Calculations on defect chalcopyrite mercury thiogallate (+1.5% biaxial strain in the (001) plane, other dimensions held) with DFT (PBEsol) yield an E(ε) − E(0) of 2.263 meV per atom and a mean in-plane stress σ_∥ (positive = tensile) of 1.224 GPa.
Calculations on BiGaSb2Te6 in #160 with vdW-DF-cx (remark: doubtful: it includes the strain energy of another functional's geometry) yield a heat of formation of -0.14 eV atom⁻¹.
Calculations on MgZnSn2O6 in #146 (at 8 GPa) with DFT (PBEsol) yield a lowest q = 0 optical phonon frequency ν_opt (minus sign if imaginary) of 140.3 cm⁻¹, a one-third of the trace of the high-frequency dielectric tensor of 4.212, a directionally averaged long-wavelength refractive index of 2.052 and a birefringence n_∥ − n_⊥ relative to the optic axis of -0.079.
Calculations on Tl2LiInCl6 in #164 (at 4 GPa) with PET-OMat-S (machine-learned potential) yield a mean atomic volume of 23.6 Å^3/atom.
With DFT (PBE), we obtain for Cu2InGaSe4 in Fmm2 a computed E_gap of 0.00 eV.
With SevenNet-0 (machine-learned potential), we obtain for NaAuRe2O8 in #82 (remark: without LO-TO splitting) a highest phonon wavenumber at q = 0 (without LO–TO splitting) of 910 cm⁻¹.
Calculations on AuSn2 in #139 with DFT (PBE) (remark: doubtful: the k-mesh, or the interpolation on it, may be too coarse) yield a DOS near E_F (about ±0.2 eV) of 0.344 states/eV per atom and an average band velocity magnitude at E_F of 9.747 10⁵ m/s.
With MACE-MPA-0 (machine-learned potential), we obtain for Ni4Co4CN in #123 a lowest q = 0 optical phonon frequency ν_opt (minus sign if imaginary) of 63.54 cm⁻¹.
Calculations on RuPtS4 in Cmmm with LAK yield a computed E_gap of 0.00 eV.
With DFT (PBEsol), we obtain for PbBi2S2Te2 in I-4m2 a computed E_gap of 0.00 eV.
As measured, Hg2GeSe4 (low-temperature tetragonal, I-4) has a band gap of 1.17 eV. Calculations on Hg2GeSe4 in #5 with PBE0@PBE yield a computed E_gap of 1.73 eV.
Calculations on titanium diselenide in #194 (at 2 GPa) with GFN1-xTB (tight binding) yield a DOS near E_F (about ±0.2 eV) of 0.849 states/eV per atom and a H − H(1T) of 132.7 meV per atom.
With LAK, we obtain for Bi2FeAlO6 in I4/m a net spin moment of 0.10 Bohr magnetons per atom.
With PET-OMAD-S (machine-learned potential), we obtain for a nanosheet of tungsten diselenide a heat of formation of -0.47 eV atom⁻¹.
Calculations on Hf3GeO8 in #115 with DFT (PBE) yield a mean atomic volume of 11.1 Å^3/atom.
Calculations on ScBN2 in #156 with DFT (PBEsol) (remark: doubtful) yield a CBM effective mass of 0.94 m₀.
Calculations on antimony selenide in #62 (+3% uniaxial strain along [010], other dimensions held) with PBE+D3(BJ) yield an E(ε) − E(0) of 5.519 meV per atom and an axial stress under uniaxial loading (tensile positive) of 2.222 GPa.
Calculations on AuCu2AsTe4 in P-42m with PET-MAD-S 1.6 (machine-learned potential) yield a lowest q = 0 optical phonon frequency ν_opt (minus sign if imaginary) of 38.73 cm⁻¹.
Calculations on hafnium tetrachloride in #13 with PBE+D3(BJ) yield a computed smallest direct gap of 3.926 eV.
Calculations on Sb2Se2Te in #166 (+2% biaxial strain in the (0001) plane) with PET-OMat-S+D3(BJ) (machine-learned potential) (remark: without LO-TO splitting) yield a highest phonon wavenumber at q = 0 (without LO–TO splitting) of 169 cm⁻¹.
With DFT (PBE), we obtain for NaSnP in #186 an incompressibility of 28 GPa.
Calculations on ZrCl4 in P2/c (+2.25% shear strain between [010] and [001]) with PBE+D3(BJ) (remark: doubtful) yield a hole effective mass m_h* harmonically averaged over directions of 1.868 m₀.
Measurements on unstrained Mn3TeO6 (R-3) find a volume of 12.11 Å³/atom (293 K, diffraction). Calculations on Mn3TeO6 in R-3 (+1% uniaxial strain along [11-20]) with MACE-MPA-0 (machine-learned potential) yield a mean atomic volume of 12.8 Å^3/atom.
With EAM (force field), we obtain for NiPtCuAl in #216 a Hill-averaged shear modulus G_H of 30.65 GPa, an E_Hill of 86.11 GPa, a single-crystal elastic constant C11 of 158.8 GPa, a single-crystal elastic constant C12 of 146.8 GPa, a single-crystal elastic constant C44 of 75.68 GPa and a Poisson's ratio from the Hill-averaged bulk and shear moduli of 0.405.